Simulation summary

[DFT (PBEsol)] Nb2MoCo in Fm-3m, (110) surface, 4.4 Å film: density of states within about 0.2 eV of the Fermi level = 1.615 states/eV per atom, spin polarisation near the Fermi level = 5.43 %, largest spin moment on one atom = 0.144 μB
[N12-SX] YHSe2 in P21/m, sheet, 2 layers: calculated band gap = 2.7 eV
[DFT (PBEsol)] C₂GeHf₄Si in P6̄m2, hexagonal: calculated band gap = 0.0 eV
[DFT-LDA] Ni₄Ti₃ in R3̄, rhombohedral: density of states within about 0.4 eV of the Fermi level = 0.917 states/eV per atom
[DFT-LDA] AlIn₆Mg₅ in Immm, orthorhombic: density of states within about 0.4 eV of the Fermi level = 0.399 states/eV per atom
[DFT (PBEsol)] L12 MnPt3 in Pm-3m: net magnetic moment = 1.0 μB/atom; vs measured: net moment 1.01 μB/atom (give or take 0.08, on a bulk sample)
[MVS] Sc3AlAs4S16 in I-4: mean electron effective mass = 0.83 m_e
[DFT (PBEsol)] NTaTi₃ in Pm3̄m, cubic, neutral Ti-site vacancy (V_Ti), 40-atom simulation cell: density of states within about 0.4 eV of the Fermi level = 0.770 states/eV per atom
[LAK] spinel Mg₂O₄V (remark: doubtful: it includes the strain energy of another functional's geometry): formation energy = -2.9 eV/atom
[BLYP] SrTaNO2 in Pm, neutral O vacancy (site 2 of 6), 30-atom cell: calculated widest gap near the Fermi level = 0.650 eV, calculated gap between filled and empty levels = 0.042 eV; vs measured: undoped SrTaNO2 (I4/mcm): optical gap 2.1 eV (powder, diffuse reflectance onset)
[AM05] CsMgTe₂Tl in C2/m, monoclinic: calculated band gap = 1.6 eV
[r2SCAN meta-GGA] Al₅Cu₂Ni₃ in Cmmm, orthorhombic, (100) slab, thickness t = 4.1 Å: density of states within about 0.2 eV of the Fermi level = 0.396 states/eV per atom